Calculated properties

crystal; space group; case; theory; remark; result; experiment
corundum-type diindium trioxide (0001); R-3c; 4.8 Å thin film; HSE06@PBE; -; conduction band minimum below the vacuum level 4.06 eV; In2O3 (Ia-3): electron affinity = 4.5 eV
ordered In0.5Al0.5As0.5Sb0.5; P3m1; -; DFT-LDA; doubtful: it includes the strain energy of another functional's geometry; E_form -0.22 eV per atom; -
OsSbSe (010); P21/c; 9.5 Å thin film; GGA-PBE; doubtful: it includes the strain energy of another functional's geometry; γ_surf 1.16 J/m^2; -
Fe4Ni; I4/m; -; GGA-PBE; -; mean atomic volume 11.7 Å³ per atom; -
Li4RhH4; I4/m; O-on-H substitution (O_H), 1 of 16 replaced; r²SCAN; doubtful: it includes the strain energy of another functional's geometry; energy of substitution -3.80 eV; -
zirconium(IV) oxide (100); Pca21; 10.5 Å thin film; HSE; doubtful: the cells may differ in a second way, such as a distortion that only some of them made, so their differences needn't come from the stated change; theoretical E_gap 5.10 eV; bulk ZrO2 (P21/c): band gap = 5.5 eV
strontium dichloride; Pnnm; -; HSE06@PBE; -; theoretical E_gap 6.64 eV; SrCl2 (Fm-3m): band gap = 7.5 eV
HfTi2Nb3C5N; Cm; -; PW91; doubtful: it includes the strain energy of another functional's geometry; E_form -0.92 eV per atom; -
ordered Hf0.5Ti0.5O2; I41/a; -; WC; -; theoretical E_gap 3.17 eV; Hf0.5Ti0.5O2 (orthorhombic, Pbcn): optical gap = 3.42 eV (nanostructure, nanocrystalline sputtered film, allowed indirect transition, optical transmission)
CsCl-type caesium hydride (110); -; 10.9 Å thin film; HSE; -; E_vac − E_VBM 3.46 eV; -
ZrSn2S6; -; neutral S vacancy (next to 2 Sn and 1 Zr) in a sheet, 27-atom cell; PBE0@PBE; doubtful; conduction band minimum below the vacuum level 4.66 eV; -
ordered Zr0.75Ti0.25Se2; Pmm2; 2D sheet, 1L nanosheet; vdW-DF-C09; doubtful; E_vac − E_VBM 5.86 eV; -
ordered W0.5Mo0.5S1.5Te0.5; Pm; 2D sheet, 2L; r²SCAN+rVV10; -; theoretical minimum vertical band gap 0.810 eV; -
hexagonal niobium disilicide (0001); -; 10.9 Å thin film; DFT-LDA; -; vacuum work function 4.32 eV; NbSi2 (P6222): work function = 4.34 eV
NbWSe4; P-6m2; As-on-Se substitution (As_Se) (next to 3 Nb), 1 of 16 replaced; rVV10; -; energy of substitution 1.56 eV; -
MgCdCl4; -; neutral Mg vacancy in a sheet, 24-atom cell; vdW-DF2; -; "total spin moment m_s of the cell 2 μB; highest spin magnetic moment among all atomic sites 0.268 μB"; -